Simulation summary

We ran PBE+D3(BJ) on a free-standing 2D crystal of GaInSeTe [P3m1] (3 layers) (remark: doubtful) and found that its ionisation energy is 5.3 eV.

We ran DFT-PBEsol on Bi substituting for Te (next to 3 Ti) in a sheet of TiPtSe2Te2 (1 in 8) and found that its substitution energy E_sub is 0.9 eV.

We ran DFT-PBE on the (1 0 1) surface of Ni2Pd [I4/mmm] (7.7 Å film) and found that its magnetization M is 0.6 μ_B/atom.

When a neutral aluminum vacancy defect (VAl) in AlAsGaSb [R3m] (under +0.8% of biaxial strain in the (0001) plane (on the ordered crystal's own axes), 28-atom cell) is calculated with PBE+D4 (remark: doubtful: the moment doesn't fit the electron count, so bands are partly filled on this k-mesh), the net spin magnetisation per cell is 0.742 μ_B and the largest atomic spin magnetic moment is 0.076 μ_B.

When the (0001) surface of GeSiTa [P3_212] (4.4 Å film) is calculated with DFT-PBE, the work function is 4.4 eV.

We ran DFT-PBEsol on HfTiO4 [P21/m] and found that its formation enthalpy is -3.3 eV per atom. In experiments on HfTiO4 (orthorhombic alpha-PbO2 type, disordered, Pbcn), the formation enthalpy is -2034 kJ/mol (powder, 298 K, oxide-melt solution calorimetry with tabulated oxide enthalpies).

When the (100) surface of TiSiO4 [Cmmm] (9.4 Å film) is calculated with DFT-PBE (remark: doubtful: it includes the strain energy of another functional's geometry), the surface energy is 0.7 J/m².

We ran rev-vdW-DF2 on a neutral tungsten vacancy defect (VW) in TaTe4W [P-6m2] (24-atom cell) and found that its average outward displacement of the defect's nearest neighbors is -0.064 angstrom and its greatest distance moved by any host atom is 0.139 angstrom.